tetragonal BiOCl (P4/nmm), at 8 GPa by PET-OMat-S+D3(BJ) (machine-learned potential) -> average volume per atom 16.9 A^3/atom [observed: BiOCl (P4/nmm) at ambient pressure: volume = 18.52 Å³/atom (diffraction)]
ordered Zr₀.₂₅Ti₀.₇₅Si (#6) by DFT (PBE) -> average DOS within approximately ±0.2 eV of the Fermi level 0.312 states/eV per atom
CrPdOSe (Pm) by DFT-LDA -> average volume per atom 13.5 A^3/atom
ordered Mg₀.₅Zn₀.₅O (#31), -2.4% [001] uniaxial strain, lateral dimensions fixed by HSE06 hybrid DFT -> calculated lowest direct bandgap 3.441 eV [observed: Mg0.5Zn0.5O (alloy, P63mc): band gap = 4.5 eV (film)]
W4Mo (R-3m), +2% biaxial strain in the (0001) plane by EAM (force field) -> strain energy per atom 20.70 meV/atom, mean biaxial stress (tension positive) 10.25 GPa
AgFeZn2F7 (Imma) by r2SCAN meta-GGA -> net magnetization 0.00 μB/atom
LaHg₂ (#191) by DFT-LDA (remark: without LO-TO splitting) -> highest Γ-point phonon frequency 123 cm⁻¹
Cs₂PdF₆ (#225), uniaxially strained by -1% along [111] by r2SCAN meta-GGA -> m_e* 3.25 m₀